DFT results

formula, symmetry, theory, compression modulus [GPa], expt.
rock-salt RbI, -, B3LYP, 9, "bulk modulus = 10.5 GPa (NaCl structure, 298 K, adiabatic)"
InP, -, r²SCAN0, 75, "bulk modulus = 71.1 GPa (zincblende, 300 K, derived from measured elastic constants, ultrasonic wave velocity)"
1T-TiSe2, "P-3m1, No. 164", BEEF-vdW, 18, -
scheelite-type BaWO4, -, "r²SCAN, under hydrostatic pressure", 63, "bulk modulus = 52 GPa (scheelite, 300 K, powder x-ray diffraction under pressure)"
orthorhombic BaV2O6·H2O, "P212121, No. 19", "revPBE+D3, Reuss's bound, as under hydrostatic pressure", 31, -
orthorhombic Cs2CuCl4, "Pnma, No. 62", BEEF-vdW, 11, bulk modulus = 15 GPa
zircon TbVO4, -, "PBEsol, Reuss's bound at 300 K, on the crystal relaxed again in that", 134, "bulk modulus = 122 GPa (zircon, powder, 300 K, high-pressure synchrotron XRD)"
fluorite-type AuGa2, -, DFT-LDA, 98, -
CaSnO3, Pnma, RPBE, 131, "bulk modulus = 167.2 GPa (powder, ultrasonic interferometry)"
smithsonite (ZnCO3), -, "PBE0, Reuss's bound, as under hydrostatic pressure", 123, bulk modulus = 124 GPa
ThO2, Fm-3m, RPBE, 177, "bulk modulus = 193 GPa (fluorite, single crystal, from stiffness constants)"
cubic Co3O4, -, r²SCAN+U, 220, bulk modulus = 190 GPa
rutile MnF2, -, revTPSS, 89, "bulk modulus = 88.3 GPa (rutile, single crystal, 293 K, from measured elastic constants, ultrasonic light diffraction)"
terbium iron garnet (Tb3Fe5O12), -, r²SCAN+rVV10, 173, -
Bi4Ge3O12, I-43d, rVV10, 58, -
rock-salt BaO, -, HSEsol, 82, "bulk modulus = 66.2 GPa (halite, isothermal)"
orthorhombic SmAlO3, "Pnma, No. 62", GGA-PBEsol, 193, "bulk modulus = 198 GPa (perovskite, isotropic aggregate)"
LiF, Fm-3m, vdW-DF2, 69, "bulk modulus = 67.1 GPa (rocksalt, 293 K)"
NaClO3, P213, "PET-OMat, Reuss's bound at 300 K, on a structure that the potential relaxed and DFT didn't", 17, bulk modulus = 24.6 GPa (isothermal)
zinc-blende CdTe, F-43m, LAK, 36, "bulk modulus = 42 GPa (cubic ZnS type, mean cation polyhedral modulus, equals crystal's by symmetry)"
orthorhombic CuSe3Br, "Pmna, No. 53", "rev-vdW-DF2, Reuss's bound, as under hydrostatic pressure", 16, -
C15 CaAl2, Fd-3m, AM05, 61, bulk modulus = 47 GPa
wulfenite (PbMoO4), "I41/a, No. 88", LAK, 76, "bulk modulus = 64 GPa (scheelite type, 298 K, K' fixed at 4)"
B3 BeTe, -, PBE0, 61, "bulk modulus = 66.8 GPa (zinc blende (B3), powder, 300 K)"
ordered chalcopyrite ZnSnP2, -, "PET-OMAD, Reuss's bound at 300 K, on a structure that the potential relaxed and DFT didn't", 68, "bulk modulus = 69.4 GPa (chalcopyrite, 298 K)"
cubic Y3Ga5O12, "Ia-3d, No. 230", vdW-DF3-opt2, 165, "bulk modulus = 175 GPa (garnet, single crystal, from measured elastic constants, Brillouin scattering)"
ZrMo2 Laves phase, -, PBE+D3, 200, bulk modulus = 200.4 GPa
skutterudite RhSb3, -, LAK, 80, bulk modulus = 95 GPa (skutterudite)
Ca2N, R-3m, r²SCAN+rVV10, 37, bulk modulus = 45 GPa (synchrotron powder XRD in a diamond-anvil cell at room temperature)
BaZnF4, Cmc21, MS2, 59, -
cubic MgCu2, "Fd-3m, No. 227", "PBEsol, Reuss's bound at 300 K, on the crystal relaxed again in that", 99, "bulk modulus = 87.99 GPa (298 K, adiabatic)"
Ru, -, HSE06 hybrid DFT, 368, bulk modulus = 320.8 GPa (300 K)